DFT results

- Fe₃Si in Fm3̄m, No. 225, FM ordering: PBEsol volume per atom 10.7 Å^3/atom; vs experiment: Fe3Si (Fm-3m): volume = 11.34 Å³/atom (diffraction)
- SiH₂Br₂ in C2/c, No. 15, at 6 GPa: HISS theoretical bandgap energy 6.28 eV
- Cs₂LiNF₆ in Fm3̄m, No. 225: r2SCAN lowest Γ-point phonon frequency excluding acoustic modes (imaginary reported as negative) -364.9 1/cm
- Ba₂HFBr₂ in P4̄m2, No. 115: r2SCAN volume per atom 25.4 Å^3/atom
- Ag₄Co in Ibam, No. 72, -0.75% uniaxial strain parallel to [100]: r2SCAN D(E) averaged from about 0.2 eV below to about 0.2 eV above E_F 0.420 states/eV per atom, spin polarization P close to the Fermi level -36.00 %, highest spin moment of any atom 1.996 Bohr magnetons, strain energy per atom 0.091 meV per atom, σ (uniaxial, tension positive) -0.331 GPa
- AgZrNO in P4/mmm, No. 123: revTPSS D(E) averaged from about 0.2 eV below to about 0.2 eV above E_F 0.231 states/eV per atom, average Fermi velocity 6.222 10⁵ m/s
- Na2ZnSnSe4 in I-42m: evGW0@r²SCAN theoretical smallest valence-to-conduction band gap at the same k-point 3.230 eV
- MgIn₂HfO₆ in R3̄, No. 148: r2SCAN volume per atom 12.4 Å^3/atom
- MgP2O6 in P-31m: PBEsol electron effective mass m* 0.45 m_e
- hcp Y in P63/mmc: r2SCAN polycrystalline shear wave velocity 2.373 km/s, Θ_D (elastic) 243.4 K; vs experiment: transverse speed of sound = 2.42 km/s (α), Debye temperature = 256 K (calorimetric)
- Zr₅Ga₂C₃ in R3̄m, No. 166: PET-MAD-S 1.6 (machine-learned potential) shear modulus (VRH average) 98.59 GPa, E_Hill 237.6 GPa, elastic constant C11 284.1 GPa, elastic constant C12 77.28 GPa, elastic constant C13 61.09 GPa, elastic constant C33 245.1 GPa
- La₂Ni₂O₅ in Pbam, No. 55: MACE-MPA-0 (machine-learned potential) (remark: without LO-TO splitting) highest-frequency Γ mode without LO–TO splitting 498 1/cm
- HgCu₅ in P6̄2m, No. 189: PET-MAD-S 1.6 (machine-learned potential) heat of formation 0.11 eV per atom
- CaC4O4 in I41/amd: PBEsol volume per atom 13.5 Å^3/atom
- Co₂V₂O₇ in C2/c, No. 15: HSE06 (remark: doubtful: it includes the strain energy of another functional's geometry) heat of formation -2.16 eV per atom
- TiMoSe2Te2 in P3m1, +2.4% biaxial strain in the (0001) plane: r2SCAN (remark: doubtful: the average over energy may be far from the value at the Fermi level itself, and can even change the other way) D(E) averaged from about 0.2 eV below to about 0.2 eV above E_F 0.320 states/eV per atom
- La6SiC2I6 in C2/m: SevenNet-l3i5+D3(BJ) (machine-learned potential) shear modulus (VRH average) 12.00 GPa, E_Hill 31.41 GPa, Voigt-Reuss-Hill Poisson ratio ν_VRH 0.309
- Sc2Co9Ga in P4/mmm: r2SCAN volume per atom 12.4 Å^3/atom
- InAl2P2Sb in Cm: r2SCAN (remark: doubtful) harmonic mean of the directional hole effective masses 0.247 m_e
- CsZnAlP2 in C2/m: r2SCAN volumetric mass density 3.685 g/cc, average distance from each atom to its closest neighbor 2.633 Å, lattice parameter a 13.07 Å, b-axis length 3.995 Å, cell parameter along the c axis 10.02 Å, conventional unit-cell parameter β 98.23 °
- CsCrO2 in Fd-3m: PBEsol lowest Γ-point phonon frequency excluding acoustic modes (imaginary reported as negative) -149.2 1/cm
- LaScCu₂O₄ in P3̄m1, No. 164: RPA@r²SCAN heat of formation -2.40 eV per atom
- Sc4RhLi2Ga in R-3m: MACE-MPA-0 (machine-learned potential) lowest Γ-point phonon frequency excluding acoustic modes (imaginary reported as negative) 97.34 1/cm
- double perovskite Cs₂NaYBr₆, +1.6% equibiaxial strain in (001): WC theoretical bandgap energy 4.17 eV